DFT results

## Cu3Sn (P63/mmc), under +1.5% shear between [1-100] and [11-20]
PET-OMAD-S (machine-learned potential) results
energy relative to the unstrained cell: 0.028 meV/atom
shear stress: 0.262 GPa

## MgCuAgSiSe4 (I-4)
DFT-HSE06 results
volume: 23.7 Å³ per atom

## RbH (P63/mmc)
r²SCAN+D4 results
volume: 25.9 Å³ per atom
experimental value: RbH (Fm-3m): volume = 27.50 Å³/atom (diffraction)

## ordered PbHgS0.5Te1.5 (R3m)
MACE-MPA-0 (machine-learned potential) results
formation energy: -0.18 eV per atom

## La2CuAsS5 (Ima2)
DFT-HSE06 results
density: 5.037 g/cm³
mean distance to the nearest neighbour: 2.401 Å
lattice constant a: 13.08 Å
lattice constant b: 7.534 Å
lattice constant c: 7.716 Å
mean distance from the As site to its 4 nearest neighbours: 2.477 Å

## Ca3VO4 (Cmmm)
PBEsol+U results
remark: not the ground state
calculated band gap: 1.28 eV

## ordered InP0.25As0.75 (C2/m)
PET-OMat-S (machine-learned potential) results
shear modulus (Hill average): 21.33 GPa
Young's modulus (Hill average): 57.08 GPa
Poisson's ratio (Hill average): 0.338
longitudinal speed of sound in a polycrystal: 3.685 km/s
transverse speed of sound in a polycrystal: 1.823 km/s
elastic Debye temperature: 213.8 K

## CoNbO3 (R-3)
MACE-MPA-0 (machine-learned potential) results
lowest optical phonon at the zone centre (negative if imaginary): 68.80 cm⁻¹

## CaMgHgF6 (Imm2)
DFT-PBEsol results
mean electronic relative permittivity: 2.728
long-wavelength refractive index (mean over directions): 1.652

## Ga5PAs2Sb2 (R3m)
DFT-r2SCAN results
lattice constant a: 4.112 Å
lattice constant c: 50.44 Å
density: 5.212 g/cm³
mean distance to the nearest neighbour: 2.465 Å

## Ti2PdAg (Fm-3m)
DFT (LDA) results
density of states within about 0.2 eV of the Fermi level: 1.551 states/eV per atom
mean Fermi velocity: 2.433 10⁵ m/s
largest spin moment on one atom: 0.000 μB

## RbIn2BiI6 (R3)
HISS results
calculated smallest direct gap: 2.749 eV
hole mass (harmonic mean over directions): 0.850 m_e
shear modulus (Hill average): 1.75 GPa
Young's modulus (Hill average): 4.97 GPa
elastic constant C11: 12.76 GPa
elastic constant C12: 11.11 GPa

## Pb2MnO2Cl2 (I4/mmm)
rVV10 results
elastic constant C13: 32.11 GPa
elastic constant C33: 72.59 GPa
elastic constant C44: 16.22 GPa
largest spin moment on one atom: 3.989 μB
Poisson's ratio (Hill average): 0.320

## VRh3 (Pm-3m)
SG4 results
calculated band gap: 0.00 eV

## CrMo3Ru2 (R-3m), +1.2% isotropic strain within the (11-20) plane
TM results
density of states within about 0.2 eV of the Fermi level: 0.695 states/eV per atom
energy relative to the unstrained cell: 5.835 meV/atom
mean in-plane stress, positive in tension: 5.497 GPa

## ordered CdS0.6Se0.4 (I-4m2)
DFT-r2SCAN results
calculated band gap: 1.26 eV

## Cd2SnO4 (Pbam), under +1.2% shear between [001] and [010]
DFT-HSE06 results
calculated band gap: 2.09 eV

## Cd3Sn3Se2Te4 (C2/m), with the lattice vectors of Pb3Sn3Se2Te4
DFT-r2SCAN results
remark: without LO-TO splitting
highest zone-center phonon frequency: 142 cm⁻¹

## Cu3Ge (P63/mmc)
DFT-PBEsol results
resistivity at 300 K: 7.5 μΩ cm

## Ta2W4Mo (R-3m), +0.8% uniaxial strain along [0001]
BEEF-vdW results
calculated band gap: 0.00 eV

## LiAgGa2Te4 (I-4), +1.2% [110] uniaxial strain
DFT-HSE06 results
volume: 30.5 Å³ per atom

## SnPbSi2CGe3 (Cm)
DFT-HSE06 results
formation energy: 0.39 eV per atom

## ScSbO4 (Cmmm)
WC results
hole mass (harmonic mean over directions): 1.635 m_e

## Na2ScBiS4 (P2/m)
MACE-MPA-0 (machine-learned potential) results
formation energy: -1.24 eV per atom